DFT results

ordered In0.5Ga0.5P0.25As0.75 (space group #35), aluminum atom occupying an indium lattice site (AlIn), 1 out of 8 by HSE06 -> calculated largest spacing between adjacent energy levels near the Fermi level 1.014 eV, calculated E_gap (HOMO-LUMO) 1.014 eV
Li3NbO4 (space group I-43m), Sc substituting for Nb, 1 in 4 by HSE06 -> calculated largest spacing between adjacent energy levels near the Fermi level 3.647 eV, calculated E_gap (HOMO-LUMO) 1.262 eV, cell spin magnetic moment 2 Bohr magnetons, maximum spin magnetic moment on a single atom 0.604 Bohr magnetons
Be1 Br3 Cs1 (space group #12), neutral vacant beryllium site (VBe), 40 atoms/cell by r2SCAN -> calculated largest spacing between adjacent energy levels near the Fermi level 3.989 eV, calculated E_gap (HOMO-LUMO) 0.923 eV
Al5 As2 In1 Sb4 (space group #156) by revM06 -> calculated largest spacing between adjacent energy levels near the Fermi level 1.925 eV, calculated E_gap (HOMO-LUMO) 1.925 eV
La1 O6 Ru1 Sb1 (space group #149) by HSE06 -> calculated largest spacing between adjacent energy levels near the Fermi level 1.642 eV, calculated E_gap (HOMO-LUMO) 1.642 eV, maximum spin magnetic moment on a single atom 1.353 Bohr magnetons
ordered In0.25Ga0.5Al0.25P (space group #25), neutral phosphorus-on-indium antisite (PIn), 32 atoms/cell by M08-SO (remark: doubtful) -> calculated largest spacing between adjacent energy levels near the Fermi level 2.012 eV, calculated E_gap (HOMO-LUMO) 2.012 eV
GaAlSb2 (space group I-42d), As substituting for Sb, 1 in 16 by HSE12 -> calculated largest spacing between adjacent energy levels near the Fermi level 1.443 eV, calculated E_gap (HOMO-LUMO) 1.443 eV
Al3 As2 Sb1 (space group #6), neutral vacant arsenic site (VAs) (site 4 of 4), 48 atoms/cell by HSE06 -> calculated largest spacing between adjacent energy levels near the Fermi level 0.444 eV, calculated E_gap (HOMO-LUMO) 0.444 eV, cell spin magnetic moment 1 Bohr magnetons, maximum spin magnetic moment on a single atom 0.128 Bohr magnetons
wurtzite beryllia, indium atom occupying a beryllium lattice site (InBe), 1 out of 18 by HSE06 -> calculated largest spacing between adjacent energy levels near the Fermi level 4.905 eV, calculated E_gap (HOMO-LUMO) 0.725 eV, cell spin magnetic moment 1 Bohr magnetons, maximum spin magnetic moment on a single atom 0.337 Bohr magnetons; vs experimental value: undoped BeO (P63mc): band gap = 10.6 eV
Ru3 Si2 Ta2 (space group #160), palladium atom occupying a ruthenium lattice site (PdRu) (site 1 of 3), 1 out of 12 by HSE06 -> calculated largest spacing between adjacent energy levels near the Fermi level 0.788 eV, calculated E_gap (HOMO-LUMO) 0.000 eV
α-silicon nitride, tellurium atom occupying a silicon lattice site (TeSi) (site 2 of 2), 1 out of 12 by DSH -> calculated largest spacing between adjacent energy levels near the Fermi level 4.013 eV, calculated E_gap (HOMO-LUMO) 4.013 eV; vs experimental value: undoped Si3N4 (P31c): optical gap = 5.6 eV (powder, diffuse reflectance edge)
magnesium metasilicate ilmenite, antimony atom occupying a magnesium lattice site (SbMg), 1 out of 14 by DD-RSH-CAM (remark: doubtful) -> calculated largest spacing between adjacent energy levels near the Fermi level 3.897 eV; vs experimental value: undoped MgSiO3 (enstatite, Pbca): band gap = 8.8 eV (300 K, normal-incidence specular reflectance)
ordered Ga0.75Al0.25P (space group #2), neutral vacant gallium site (VGa) (site 3 of 3), 32 atoms/cell by HSE12 (remark: doubtful: a missing or small moment may come from starting with too little spin, or none) -> calculated largest spacing between adjacent energy levels near the Fermi level 0.284 eV, calculated E_gap (HOMO-LUMO) 0.000 eV, cell spin magnetic moment 0.000 Bohr magnetons, maximum spin magnetic moment on a single atom 0.000 Bohr magnetons
Ba2Ag2SeTeF2 (space group P4mm), neutral H interstitial, 32-atom cell by AM05 (remark: doubtful) -> calculated largest spacing between adjacent energy levels near the Fermi level 0.520 eV
Ba1 H4 O4 P2 (space group #68) by r2SCAN+rVV10 -> calculated largest spacing between adjacent energy levels near the Fermi level 5.466 eV, calculated E_gap (HOMO-LUMO) 5.466 eV
As4 Ca1 In2 Sr2 (space group #2) by DD-RSH-CAM+SOC -> calculated largest spacing between adjacent energy levels near the Fermi level 0.704 eV, calculated E_gap (HOMO-LUMO) 0.704 eV